DFT results

β-Si₃N₄ (0001) (P6₃/m), 7.3 Å film by PBE0@PBE -> theoretical lowest direct band-gap energy E_dir 4.084 eV [experiment: bulk Si3N4 (cubic spinel, Fd-3m): band gap = 4.8 eV (powder, soft X-ray absorption and emission spectroscopy)]
huebnerite MnWO₄ (001), 7.5 Å film by PBE -> valence band maximum below the vacuum level 5.0 eV
WMoN2 (P63/mmc) by LDA -> lowest zone-center optical phonon frequency (negative if imaginary) 83.74 cm-1
CaF2-type NiSi₂ (111), 9.4 Å film by PBE -> mean nearest-neighbor separation 2.332 Å, separation of the film's two opposite outermost atomic planes 7.609 Å, shortest nearest-neighbor distance 2.321 Å
Zr₂As₃P (Pm), Hf replacing Zr (Hf_Zr) (site 4 of 4), 6.25% Hf by PBE -> length of lattice vector a 6.769 Å, b 3.669 Å, unit cell dimension c 9.038 Å, average of the 9 shortest interatomic distances from the doping site 2.829 Å, change in average atomic volume -0.088 %
SnGe₅ (010) (Imm2), 6.2 Å film, hydrogen-capped by PBE+D3(BJ) -> valence band maximum below the vacuum level 4.3 eV
monoclinic GaTe (C2/m) by SevenNet-0+D3(BJ) (machine-learned potential) -> atomic volume 30 Å3/atom [experiment: volume = 29.94 Å³/atom (diffraction)]
ScAlN2 (R-3m) by PET-OMat-S (machine-learned potential) -> E_form -1.5 eV/atom
Al₅Ga₃Te₄Se₄, neutral Al-on-Ga antisite (Al_Ga) (next to 1 Al and 3 Se) in a sheet, 32-atom cell, from the pure elements by MACE-MPA-0 (machine-learned potential) -> formation energy -0.1 eV
W (110), 11.3 Å film by optB88-vdW -> N(E) within ~0.2 eV of EF 0.692 states/eV per atom
WMoSe3Te (P3m1), neutral Se vacancy (site 5 of 6), 36-atom cell, from the pure elements by rev-vdW-DF2 -> formation energy 3.3 eV
rocksalt AgCl (Fm3̄m) by SevenNet-l3i5 (machine-learned potential) -> E_form -0.5 eV/atom [experiment: formation enthalpy = -127 kJ/mol (cubic, 298 K)]
PtPd₂Ni₃Si₃ (010) (Amm2), 15.7 Å film by PBEsol -> workfunction 4.8 eV
δ-HfN (001), 6.8 Å film by r2SCAN -> surface formation energy 1.6 J m-2
Hg2As3I (C2/c) by PBE -> lowest zone-center optical phonon frequency (negative if imaginary) 25.16 cm-1
rock-salt YN (Fm-3m), (001) surface, 12.1 Å film by LDA -> electron affinity (EA) 3.4 eV
cubic SrF₂ (111) (Fm3̄m), 10.1 Å film by PBEsol -> theoretical electronic band gap 6.3 eV
TaP₄ (101) (P4/mmm), 5.4 Å film by r2SCAN -> workfunction 4.7 eV
SiGe (0001) (R3̄m), 19.2 Å film, hydrogen-capped by PBEsol -> centre-to-centre vertical distance between the film's highest and lowest atoms other than hydrogen 16.65 Å, closest contact distance among atoms other than hydrogen 2.342 Å
C, substitutional F atom (F_C) in a sheet, 1 in 32 by PBE -> workfunction 4.8 eV
CdSnPAs (112̄0) (R3m), 8.5 Å film by PET-OMAD-S (machine-learned potential) -> surface formation energy 0.4 J m-2
Ce₂ZrO₆ (P3̄m1) by SevenNet-l3i5 (machine-learned potential) -> atomic volume 13 Å3/atom
MgAu₂Al (P6₃/mmc), Sn replacing Al (Sn_Al), 1 in 8 by PBEsol (remark: doubtful: it includes the strain energy of another functional's geometry) -> energy of substitution 0.8 eV
HfZrO₄ (010) (Pc), 15.7 Å film by LDA (remark: doubtful: it includes the strain energy of another functional's geometry) -> surface formation energy 1.8 J m-2
α-SnSe (Pnma), sheet, 3 layers by optB88-vdW -> electron affinity (EA) 3.8 eV [experiment: SnSe (orthorhombic (GeS-type, Pnma)): electron affinity = 4.03 eV ((100) face, photoemission plus optical absorption)]
TiS₂ (P3̄m1) by PBE -> theoretical electronic band gap 0.0 eV [experiment: optical gap = 0.7 eV (C6 (CdI2 type), 298 K, near-stoichiometric, slightly Ti-rich)]
hcp Cu (P6₃/mmc), substitutional Zn atom (Zn_Cu), under -1.2% of biaxial strain in the (0001) plane, 4.17% Zn by PBEsol -> length of lattice vector a 2.501 Å
RhPt (R3̄m), neutral Rh-on-Pt antisite (Rh_Pt), 32-atom cell, Rh-rich by WC (remark: doubtful: it includes the strain energy of another functional's geometry) -> formation energy -0.1 eV
TiV₃O₈ (Cm), neutral Ti-on-vanadium antisite (Ti_V) (6-fold site), 36-atom cell by PBE -> average outward relaxation of the first-neighbor shell around the defect 0.016 Å, largest displacement of a host atom 0.077 Å
WMoS2Te2 (P3m1), Se substituting for S (next to 3 W), 1 in 8 by HSE06@PBE -> theoretical largest Eg near the Fermi energy 0.844 eV, theoretical energy gap between occupied and unoccupied states 0.844 eV
HgZnSeTe (112̄0) (P3m1), 8.6 Å film by LAK -> theoretical lowest direct band-gap energy E_dir 1.495 eV
CdZn₃O₄ (112̄0) (P3m1), 8.4 Å film by PBE -> surface formation energy 0.7 J m-2